GaAlSe2 in P-6m2, (0001) biaxial strain, ε = -3%; rMGGAC; onset of the high-absorption region (α ≥ 10/μm): 3.220 eV; 589 nm reflectivity: 20.49 %; real refractive index (589 nm): 2.654; absorption index k at 589 nm: 0.000; real refractive index (193 nm): 2.588; absorption index k at 193 nm: 2.005
CoAg in P4/nmm; r²SCAN (remark: doubtful: it relaxed to a cell whose proportions differ from the given one's by over 8%); frequency of the lowest Γ-point optical mode (negative values denote imaginary frequencies): 96.69 cm-1
FeAuBi4 in P2/m; SevenNet-l3i5 (machine-learned potential); atomic volume: 25.9 Å3/atom
MnGa4 in Im-3m, +2% (110) biaxial strain, out-of-plane dimension fixed; GGA-PBEsol (remark: not the ground state); mean nearest-neighbor separation: 2.415 Å; minimum first-shell distance around Mn: 2.403 Å; longest Mn–neighbour distance in the first coordination sphere: 2.434 Å
P in Pm-3m; HSE03; theoretical energy band gap: 0.00 eV; vs experiment: P (black phosphorus (orthorhombic), Cmce): band gap = 0.33 eV (4.4 K, scanning tunneling spectroscopy)
La2ScNi9 in R-3m; r²SCAN; atomic volume: 14.3 Å3/atom
Ta4Ir5P5 in I-4; HSE06 (remark: doubtful); me*: 0.44 m_0
La3RhIn3Sn2 in P-62m; r²SCAN; D(E) averaged from about 0.2 eV below to about 0.2 eV above EF: 0.418 states/eV per atom